At the MACE-MPA-0 (machine-learned potential) level, TaSnSe2 in P-6m2 shows a volume of 24.1 Å³/atom.
According to DFT (r2SCAN), HfIr2In in P4/mmm has a volume of 16.9 Å³/atom.
According to DFT-PBEsol, TiVSi in P4/nmm (+2% uniaxial strain along [100]) has a volume of 14.1 Å³/atom.
Measurements on Li2SnS3 (C2/c) find a volume of 18.06 Å³/atom (296 K, diffraction). At the PET-MAD-S 1.6 (machine-learned potential) level, Li2SnS3 in Imm2 shows a volume of 22.1 Å³/atom.
In experiments on SiO2 (P3221), the volume is 12.55 Å³/atom (diffraction). According to hybrid DFT (HSE06), SiO2 in Pnma has a volume of 8.4 Å³/atom.
According to DFT (r2SCAN), KRhF6 in R-3 (pressurized to 20 GPa) has a volume of 10.4 Å³/atom.
According to MS-PBEl, ZrPbO4 in I4_1/a has a volume of 12.5 Å³/atom.
At the hybrid DFT (HSE06) level, Hf2ZrRh in P4/mmm (-1.6% strain applied along the [110] axis) shows a volume of 19.8 Å³/atom.
Experimentally, GeO2 (P42/mnm) has a volume of 9.21 Å³/atom (diffraction). According to LAK, GeO2 in Fm-3m has a volume of 9.1 Å³/atom.
At the MACE-MPA-0 (machine-learned potential) level, Ir2AgAuSn8 in I4/mmm shows a volume of 24.0 Å³/atom.
At the r2SCAN+D3(BJ) level, Y4O in Pm-3m shows a volume of 24.1 Å³/atom.
According to r2SCAN+SOC, Sc3HfAl8 in P3m1 has a volume of 17.7 Å³/atom.
At the hybrid DFT (HSE06) level, SbScO3 in R3m shows a volume of 14.8 Å³/atom.
According to hybrid DFT (HSE06), MgBi2HfO6 in R3 has a volume of 13.7 Å³/atom.
At the DFT (r2SCAN) level, CdZn4Se4Te in R3m ((11-20)-plane biaxial strain: +1.6%) shows a volume of 25.5 Å³/atom.
At the r2SCAN+SOC level, Ti4TaWAl6 in C2/m shows a volume of 15.9 Å³/atom.
According to HISS, SrEuPt2Ge6 in Amm2 has a volume of 20.1 Å³/atom.
At the DFT (r2SCAN) level, Sc2InAlN4 in P4mm shows a volume of 11.1 Å³/atom.
As measured, SrZrSi2O7 (P21/c) has a volume of 13.28 Å³/atom (295 K, diffraction). At the PET-OMAD-S (machine-learned potential) level, SrZrSi2O7 in C2 shows a volume of 12.9 Å³/atom.
At the r2SCAN+SOC level, NbSi4C5 in P3m1 shows a volume of 11.1 Å³/atom.
According to SOGGA, Fr2Li3Br5 in C2/m has a volume of 30.7 Å³/atom.
According to DFT-PBEsol, CuF3 in P6_322 ((10-10)-plane biaxial strain: -1%) has a volume of 10.6 Å³/atom.
According to hybrid DFT (HSE06), In3Ga2PAs4 in Imm2 has a volume of 25.6 Å³/atom.
At the HISS+SOC level, Sr2NiCuSb2 in P-6m2 ((0001)-plane biaxial strain: -1.2%) shows a volume of 25.3 Å³/atom.